Simulation summary

## monoclinic Cu$_2$CdSiS$_2$Te$_2$ (space group No. 5)
DFT-r2SCAN results
electron effective mass: 0.15 m₀

## TaIrCuAl5 (space group P3m1)
TM results
density of states within about 0.2 eV of the Fermi energy: 0.435 states/eV per atom

## AgAlSiO4 (space group I-4)
SevenNet-0+D3(BJ) (machine-learned potential) results
remark: without LO-TO splitting
highest optical phonon frequency at Γ: 926 cm⁻¹

## CaHOBr (space group P63mc)
DFT-PBEsol results
formation energy per atom: -2.1 eV atom⁻¹

## Pb2Ti4O9F2 (space group C2/m), +2% biaxial strain in the (010) plane
DFT-PBEsol results
V/N: 13 Å³/atom

## tetragonal Li$_3$SbSe$_4$ (space group No. 139)
DFT-PBEsol results
formation energy per atom: -0.7 eV atom⁻¹

## rhombohedral Co$_5$Cu$_3$ (space group No. 166), (0001) in-plane biaxial strain of +1.5%
PET-OMat-S (machine-learned potential) results
V/N: 11 Å³/atom

## tetragonal CaGa$_2$Sb (space group No. 123)
DFT-HSE06 results
density of states within about 0.2 eV of the Fermi energy: 0.377 states/eV per atom

## triclinic C$_{14}$H$_{22}$Cl$_2$Cu$_2$N$_4$O$_2$ (space group No. 2), under an applied pressure of 2 GPa
DD-RSH-CAM results
calculated E$_g$ (direct): 2.474 eV

## L21 ZrCo$_2$Ga
DFT (LDA) results
magnetic moment per atom: 0.2 μ_B/atom

## rhombohedral GaAl$_6$Sb$_4$As$_3$ (space group No. 160), (0001) in-plane biaxial strain of +3%
PET-OMAD-S (machine-learned potential) results
E$_{strain}$: 16.67 meV atom⁻¹
mean biaxial stress (tension positive): 3.257 GPa

## delta-AuSn (space group No. 194), uniaxial strain ε = -0.75% along [0001]
DFT-PBEsol results
calculated bandgap: 0.0 eV
measured: unstrained AuSn (B8_1, P63/mmc): band gap 0 eV (a metal, no gap)

## In4SiO8 (space group C2/m), at 16 GPa
DFT-PBEsol results
remark: doubtful
harmonic mean of the directional hole effective masses: 4.179 m₀

## rock-salt CeN, (111) in-plane biaxial strain of +1%
MACE-MPA-0 (machine-learned potential) results
E$_{strain}$: 2.719 meV atom⁻¹
mean biaxial stress (tension positive): 2.702 GPa

## C2H8MgN2O4S2 (space group P21/c), at 8 GPa
rVV10 results
electron effective mass: 1.16 m₀

## monoclinic Pb$_3$Sb$_2$O$_8$ (space group No. 12), (001) in-plane biaxial strain of -1.5%
rev-vdW-DF2 results
electron effective mass: 0.39 m₀

## TlPbIBr2 (space group Cmc21)
DFT-HSE06 results
V/N: 38 Å³/atom

## TaCoNi2 (space group Amm2)
DFT-PBEsol results
V/N: 12 Å³/atom

## TaNb3Pt2Si4 (space group Cm)
PET-OMat-S (machine-learned potential) results
modulus of rigidity (Hill average): 75.35 GPa
E$_{VRH}$: 201.2 GPa
Hill-averaged Poisson ratio: 0.335
longitudinal sound speed in the polycrystalline material: 5.437 km s⁻¹
polycrystalline shear wave velocity: 2.709 km s⁻¹
elastic Debye temperature θ$_D$: 362.5 K

## EuSi2 (space group I41/amd)
DFT-HSE06 results
V/N: 21 Å³/atom
measured: EuSi2 (P6/mmm): volume 21.24 Å³/atom (diffraction)

## monoclinic TaHf$_5$O$_{12}$ (space group No. 12)
DFT-r2SCAN results
Hf-site bond length averaged over the 6 nearest neighbours: 2.081 Å

## C28H16N2 (space group C2/c), at 3 GPa
RS-DDH results
calculated E$_g$ (direct): 2.686 eV

## Rb₂InBiI₆ (space group #225)
DFT-HSE06 results
V/N: 50 Å³/atom

## Co2PdGeSi2 (space group P4/mmm), at 12 GPa
MS-PBEl results
magnetic moment per atom: 0.2 μ_B/atom

## cubic PtNi$_3$Al$_4$ (space group No. 229)
DFT-HSE06 results
V/N: 13 Å³/atom

## orthorhombic Mo$_3$Co$_3$Ru$_2$ (space group No. 25)
DFT-HSE06 results
spin polarization ratio near the Fermi energy: -2.33 %
maximum local spin moment: 2.228 μB

## orthorhombic TaRu$_6$Al$_5$ (space group No. 65)
DFT-r2SCAN results
V/N: 14 Å³/atom

## rhombohedral LiAuF$_2$ (space group No. 166)
DFT-r2SCAN results
formation energy per atom: -2.0 eV atom⁻¹

## tetragonal Sr$_2$NiSO$_6$ (space group No. 87)
SevenNet-0+D3(BJ) (machine-learned potential) results
remark: doubtful
B$_0$: 144 GPa

## tetragonal Ge (space group No. 96), (100) in-plane biaxial strain of +1.5%
TASK results
calculated bandgap: 0.9 eV

## cubic Cs$_2$NpI$_6$ (space group No. 225)
MACE-MPA-0+D3(BJ) (machine-learned potential) results
modulus of rigidity (Hill average): 6.59 GPa
E$_{VRH}$: 16.69 GPa
C$_{11}$: 17.94 GPa
C$_{12}$: 8.83 GPa
C$_{44}$: 8.45 GPa
Hill-averaged Poisson ratio: 0.266

## VNi5 (space group C2/m), on the lattice of TiNi5
r2SCAN+rVV10 results
density of states within about 0.2 eV of the Fermi energy: 1.051 states/eV per atom